First-principles data

DFT (r2SCAN) run on Er₄CaSb₄Te (I4/mmm), H at an interstitial site (Hᵢ) (remark: in a cell of 20 atoms) finished: binding energy of a single interstitial H atom = -1.05 eV, V(host + one H atom) − V(host) = 1.1 Å³
r2SCAN+rVV10 run on Al₃LuTe₆ (P3̄1c), (21̄1̄1) surface plane finished: surface energy = 0.40 J m-2
hybrid DFT (HSE06) run on Zn₂K₄OS₃ (Cm) finished: calculated band gap = 3.52 eV
DFT (r2SCAN) run on Pt₂Tl₂O₇ (Fd3̄m), (110) surface plane finished: work function φ = 4.82 eV
DFT (r2SCAN) run on SrO₂ (Pa3̄) finished: density ρ = 4.17 g/cc, cohesive energy per atom = 4.46 eV atom⁻¹; vs observed: SrO2 (tetragonal, I4/mmm): density = 4.78 g/cm³ (298 K)
G0W0@r2SCAN, before the exciton run on Ga₃RbF₈ (P4/nmm) finished: calculated G0W0 band gap without excitonic effects = 6.77 eV
DFT (r2SCAN) run on Ca₂SrN₂ (C2/m), (302̄) surface plane finished: surface energy = 0.68 J m-2
DFT (r2SCAN) run on CoLuSi (P4/nmm) finished: total magnetic moment per atom = 0.00 μ_B/atom
G0W0@r2SCAN run on ordered Sn₀.₁Si₀.₉ (I4̄), start: r²SCAN finished: lowest direct QP gap from one-shot GW starting from r2SCAN = 1.86 eV, difference between the direct and fundamental band gaps (G0W0 from r2SCAN) = 0.62 eV
PET-MAD run on orthorhombic TiYO₃, (010) surface plane finished: adsorption energy of intact CH₄ from a machine-learned potential, with geometries optimized by the same potential = -0.34 eV
DFT (r2SCAN) run on spinel CoCr2O4 (Fd-3m) finished: formation enthalpy = -2.13 eV atom⁻¹; vs observed: formation enthalpy = -1430 kJ/mol (298 K, thermochemical tables)
rev-vdW-DF2 run on TeS₂ (P3̄) finished: density ρ = 4.28 g/cc
hybrid DFT (HSE06) run on double perovskite MnCoY₂O₆ finished: calculated band gap = 1.72 eV
DFT (r2SCAN) run on ZnSr₂Ge (P2₁/m) finished: density ρ = 4.37 g/cc, energy relative to competing phases = 38 meV per atom, cohesive energy per atom = 2.74 eV atom⁻¹
DFT (r2SCAN) run on L21 PbMnRh₂ finished: density ρ = 12.10 g/cc, energy relative to competing phases = 4 meV per atom, cohesive energy per atom = 4.52 eV atom⁻¹, N(EF) = 0.32 per eV per atom
r2SCAN+rVV10 run on Al₆O (P3m1) finished: total magnetic moment per atom = 0.00 μ_B/atom
DFT (r2SCAN) run on Cu₃Ni₅W (Pmm2) finished: calculated band gap = 0.00 eV
r2SCAN with independent particles and HSE06's gap run on NbTaK₂O₆ (P4mm), gap: HSE06, wavelength: 589, thickness: 500 finished: polarization anisotropy of the absorption onset = 0.91 eV, optical absorption coefficient α at 589 nm = 0.00 per μm, maximum theoretical power conversion efficiency (PCE) of a solar absorber layer 500 nm thick = 0.1 %, independent-particle electronic dielectric constant = 4.52, Abbe number (νd) = 21.4
DFT (r2SCAN) run on TlLa₇ (Fm3̄m), (111) surface plane (remark: on the La3Tl side of (111), next to La) finished: CH₄ dissociation barrier starting from the gas-phase molecule at the r2SCAN level = 0.70 eV, r²SCAN barrier height ΔE‡ for dissociating adsorbed CH₄ = 0.88 eV, energy of the CH₄ dissociation transition state with the r2SCAN functional = 0.70 eV, r2SCAN dissociative adsorption energy of CH₄ (adjacent fragments) = -0.44 eV
the study of doping limits (r2SCAN+rVV10, against HSE06's band edges) run on Sc₂Se₃ (Fddd) finished: Fermi-level limit for hole doping, measured upward from the top of the valence band = 0.13 eV, n-type dopability limit below the conduction-band minimum (CBM) = -0.75 eV
DFT (r2SCAN) run on OsTi₂O₆ (P4̄2₁m) finished: average volume per atom = 10.6 A^3/atom
rev-vdW-DF2 run on MoTeSe (R3m) finished: total magnetic moment per atom = 0.00 μ_B/atom
hybrid DFT (HSE06) run on Zn₃Ir₅Nb₅Mg₂Sb₂ (Imm2) finished: calculated direct band gap = 0.75 eV, calculated band gap with SOC = 0.66 eV
hybrid DFT (HSE06) run on ordered W₀.₅Mo₀.₅Te₂ (Cm) finished: calculated band gap = 1.20 eV